First-principles data

ZnCu2SiTe2Se2 (C2)
functional: Boltzmann equation in r²SCAN
r2SCAN BTE coherent share of κ_lat at room temperature: 1.43 %
κph anisotropy ratio (max/min, 300 K, r2SCAN-BTE): 1.17
lattice contribution to the thermal conductivity along the least conducting axis at room temperature, calculated by solving the BTE with the r²SCAN functional: 5.19 W m-1 K-1
mean relative phonon linewidth at room temperature (r2SCAN): 1.7 %
BTE-calculated mean phonon thermal conductivity κph at room temperature using the r²SCAN functional: 5.75 W m-1 K-1

C14 Laves phase Fe2Ti
functional: r2SCAN
maximum local magnetic moment: 2.56 μ_B
volume magnetization μ0M: 1.00 T
absolute value of the spin polarization at EF: 11 %
experiment: ordered moment 1.4 μB (for Fe, the largest, on the 6h site, at 4 K)

SnC2O4 (C2/c)
functional: an optimally tuned hybrid with spin-orbit coupling
computed band gap: 5.50 eV

perovskite RhBiO3
functional: r²SCAN+rVV10
bulk elastic modulus: 200 GPa

Ti3N2 (R-3c)
functional: r2SCAN
ρph(300 K) along the best-conducting direction (r2SCAN, SOC-corrected where applicable): 35.63 μΩ-cm

cubic La2O3(111) slab
functional: r²SCAN+rVV10
ionization potential: 4.95 eV

HfSi2O6 (P42/mnm), temperature: 300, grain: 20, mass of: Hf, mass: 28.0
functional: Boltzmann equation in r²SCAN, with Hf's mass set to 28
direction-averaged κL (20 nm grains, 300 K, r²SCAN phonon BTE, one element's mass changed): 6.96 W m-1 K-1

Ba2Mn2Sb2O (P63/mmc)
functional: r²SCAN+rVV10
bulk elastic modulus: 49 GPa

LiTaO2 (P63/mmc)
functional: HSE06
computed minimum vertical gap between the valence and conduction bands: 2.72 eV
bandgap calculated with spin–orbit coupling (SOC): 2.48 eV

Mn3TeO6 (R-3)
functional: r2SCAN
volume per atom: 12.0 Å³/atom
experiment: volume 12.11 Å³/atom (293 K, diffraction)

In4SrLi (Cmcm)
functional: r²SCAN, from the Fermi surface
mean plasma frequency: 4.52 eV

In2CuY (I4/mmm)
functional: PBEsol
formation energy per atom: -0.42 eV atom⁻¹